{"formula": "ZrGeTe4", "sg": "#36", "case": "uniaxial strain ε = -3.6% along [001]", "xc": "PET-MAD-S 1.6+D3(BJ) (machine-learned potential)", "strain energy per atom [meV/atom]": 6.925, "stress along the uniaxial loading direction (positive for tension) [GPa]": -2.108}
{"formula": "Ga6P4SbAs", "sg": "#6", "case": "(001)-plane biaxial strain: -2.4%", "xc": "MACE-MPA-0 (machine-learned potential)", "V/N [Å³ per atom]": 21.9}
{"formula": "Cd2SeTe", "sg": "P-6m2", "case": "at 1.5 GPa", "xc": "GGA-PBE", "V/N [Å³ per atom]": 25.7}
{"formula": "InGaSe2", "sg": "P63mc", "xc": "PBE+D3(BJ)", "average electron effective mass [m_e]": 0.08}
{"formula": "fluorite-type SnO2", "xc": "PET-OMat-S (machine-learned potential)", "remark": "without LO-TO splitting", "ω_max(Γ) [cm-1]": 504, "observed": "SnO2 (rutile, P42/mnm): highest zone-centre phonon = 779.2 cm⁻¹ (powder, Raman)"}
{"formula": "Li6MnCl8", "sg": "#225", "xc": "PW91+U", "magnetization M [μB per atom]": 0.33}
{"formula": "KLaHfBiO6", "sg": "F-43m", "xc": "MACE-MPA-0 (machine-learned potential)", "softest optical mode frequency at q = 0 (negative if unstable) [cm-1]": -252.4}
{"formula": "Sc2Ru3Pd3C2", "sg": "#115", "xc": "PET-OMat-S (machine-learned potential)", "V/N [Å³ per atom]": 14.1}
{"formula": "Ta2MoReS8", "sg": "#8", "case": "(100)-plane biaxial strain: -1.2%", "xc": "r2SCAN+D3(BJ)", "a [Å]": 12.39, "lattice parameter b [Å]": 3.203, "length of lattice vector c [Å]": 11.04, "ρ [g/cm^3]": 6.902, "average nearest-neighbor distance [Å]": 2.404, "shortest center-to-vertex distance in the S coordination polyhedron [Å]": 2.377}
{"formula": "LuInSi2O7", "sg": "#5", "xc": "MACE-MPA-0 (machine-learned potential)", "V/N [Å³ per atom]": 12.6}
{"formula": "Mn2FeCuSb2", "sg": "#160", "xc": "PET-OMat-S (machine-learned potential)", "formation energy per atom [eV/atom]": 0.05}
{"formula": "MoCSi", "sg": "I4mm", "case": "+3% biaxial strain in the (001) plane, other dimensions held", "xc": "r²SCAN", "N(E) within ~0.2 eV of EF [states/eV per atom]": 0.683, "mean magnitude of the group velocity on the Fermi surface [10⁵ m/s]": 4.202}
{"formula": "TiSnS4", "case": "2D form", "xc": "GGA-PBE", "a [Å]": 3.549, "lattice parameter b [Å]": 6.295, "average nearest-neighbor distance [Å]": 2.485, "thickness d from the bottommost to the topmost atom [Å]": 2.905}
{"formula": "ThGa", "sg": "Cmcm", "xc": "r²SCAN", "V/N [Å³ per atom]": 25.7, "observed": "ThGa (Pnma): volume = 25.58 Å³/atom (diffraction)"}
{"formula": "Sr2HfZrO6", "sg": "#127", "case": "(001)-plane biaxial strain: -1.2%", "xc": "HSE06@PBE", "calculated smallest valence-to-conduction band gap at the same k-point [eV]": 5.755}
{"formula": "Mn4ZnO8", "sg": "C2/m", "case": "+1.6% biaxial strain in the (001) plane", "xc": "GGA-PBE", "calculated band gap [eV]": 0.00}
{"formula": "GeSiO4", "sg": "Cmmm", "case": "+1% biaxial strain in the (001) plane", "xc": "GW (G₀W₀@PBEsol)", "calculated smallest valence-to-conduction band gap at the same k-point [eV]": 5.404}
{"formula": "MgCr3Fe2O8", "sg": "#8", "xc": "r²SCAN", "max. atomic spin moment ms [μ_B]": 4.080}
{"formula": "GaAl5As6", "sg": "#25", "case": "(001)-plane biaxial strain: -1.5%", "xc": "HSE06@PBE", "calculated band gap [eV]": 2.01}
{"formula": "Ge2As2Te5", "sg": "#164", "case": "(0001)-plane biaxial strain: +3%", "xc": "rev-vdW-DF2", "remark": "doubtful: the gap is so narrow that the bands may be crossed or inverted", "calculated band gap [eV]": 0.10}
{"formula": "HfZr3Mo2N6", "sg": "P-3m1", "xc": "PET-MAD-S 1.6 (machine-learned potential)", "formation energy per atom [eV/atom]": -1.18}
{"formula": "HfNiSi2", "sg": "#31", "xc": "PET-OMat-S (machine-learned potential)", "formation energy per atom [eV/atom]": -0.54}
{"formula": "TiVO4", "sg": "#65", "case": "uniaxial strain ε = -1% along [001]", "xc": "GGA-PBE", "N(E) within ~0.2 eV of EF [states/eV per atom]": 0.455, "degree of spin polarisation around EF [%]": 99.13, "max. atomic spin moment ms [μ_B]": 0.766, "strain energy per atom [meV/atom]": 1.230, "stress along the uniaxial loading direction (positive for tension) [GPa]": -3.894}
{"formula": "TiMoC", "sg": "#156", "xc": "GGA-PBE", "V/N [Å³ per atom]": 12.6}
{"formula": "CrMoN2", "sg": "#164", "case": "ordered P-3m1 structure with 62% unlike-atom pairs", "xc": "r²SCAN", "remark": "doubtful: it includes the strain energy of another functional's geometry", "energy per atom referenced to the Cc atomic arrangement [meV/atom]": -1.155}
{"formula": "FePdAgIn", "sg": "#216", "case": "at 8 gigapascals", "xc": "GGA-PBEsol", "a [Å]": 6.228, "ρ [g/cm^3]": 10.58, "average nearest-neighbor distance [Å]": 2.697, "shortest center-to-vertex distance in the Ag coordination polyhedron [Å]": 2.697, "largest Ag–ligand distance in the first coordination shell [Å]": 2.697, "ΔV/V0 [%]": -4.957}
{"formula": "Ti3CrCN3", "sg": "#8", "xc": "GGA-PBEsol", "magnetization M [μB per atom]": 0.19}
{"formula": "PbSe", "case": "sheet", "xc": "optB88-vdW", "electron affinity (EA) [eV]": 3.30}
{"formula": "Ni3Al4", "sg": "#166", "case": "shear strain of +6.75% between the [0001] and [1-100] directions", "xc": "GGA-PBE", "calculated band gap [eV]": 0.00}
{"formula": "SnGe2O6", "sg": "C222", "xc": "HSE06@PBE", "calculated smallest valence-to-conduction band gap at the same k-point [eV]": 4.572}
{"formula": "PbHgSeTe", "sg": "R3m", "xc": "mBJ", "average electron effective mass [m_e]": 0.14}
{"formula": "BiSbTe3", "sg": "#160", "xc": "HSE06", "calculated band gap [eV]": 0.32}